Calculated properties

Compound	Symmetry	System	Method	Remark	Formation energy [eV per atom]	experimental value
HfTaSi₂ (hafnium tantalum silicide)	Pmmm	-	r²SCAN	-	-0.32	-
TiNi₄Al intermetallic	F4̄3m	-	r²SCAN	-	-0.41	-
SrSc2HfO6	R32	-	PBE	-	-3.23	-
V₂SSe₂	P3̄m1	-	PBE+D3(BJ)	-	-0.39	-
ZrTe₂ (zirconium ditelluride)	P6₃/mmc	-	LDA	-	-0.78	ZrTe2 (P-3m1): formation enthalpy = -294.1 kJ/mol (powder, 298.15 K, fluorine combustion calorimetry)
MnCoPd₃Fe₃ intermetallic	P4̄m2	-	SevenNet-l3i5 (machine-learned potential)	-	-0.05	-
PbAl₂ZrO₆ (lead aluminum zirconium oxide)	R32	-	rev-vdW-DF2	doubtful: it includes the strain energy of another functional's geometry	-2.79	-
ScNa₂Te₂F	Cmmm	-	PW91	-	-1.55	-
HfZr₂SiO₈	Cmmm	-	SevenNet-l3i5 (machine-learned potential)	-	-3.08	-
Al4PAs2Sb	Pmm2	-	PBEsol	-	-0.36	-
CaFe₂Al₂O₇ (calcium iron aluminum oxide)	R3̄c	-	PBE+U	-	-2.48	-
HgZnTe₂ (mercury zinc telluride)	P3m1	P3m1 configuration, 17% heteroatomic pairs	PET-MAD-S 1.6+D3(BJ) (machine-learned potential)	-	-0.36	-
ZnSe (zinc selenide)	P4/nmm	-	optB88-vdW	doubtful: it includes the strain energy of another functional's geometry	-0.51	ZnSe (F-43m): formation enthalpy = -38 kcal/mol (298 K)
InCuBr₃ (indium copper bromide)	P2₁/c	-	PBEsol	-	-0.58	-
TiVS₄ (titanium vanadium sulfide)	-	freestanding sheet	PBEsol	-	-1.11	-
HfSSe	-	freestanding sheet	r²SCAN	-	-1.68	-
PdPtGeSi	Pmn2₁	-	LDA	-	-0.56	-
Ag₃In₃Sn₂ intermetallic	Pmm2	-	LDA	-	0.08	-
NaBiO₂ (sodium bismuth oxide)	R3̄m	-	MACE-MPA-0 (machine-learned potential)	-	-1.46	-
In5P4As	R3m	-	r²SCAN	doubtful: it includes the strain energy of another functional's geometry	-0.37	-
HfZr₂CN₂	I4/mmm	-	PBE	-	-1.54	-
ScTaO4	P-4m2	-	r²SCAN	doubtful: it includes the strain energy of another functional's geometry	-3.36	-
Ta₃Zr₂C₂N₃	I4mm	-	LDA	doubtful: it includes the strain energy of another functional's geometry	-1.27	-
IrNiSi	F-43m	-	r²SCAN	-	0.01	-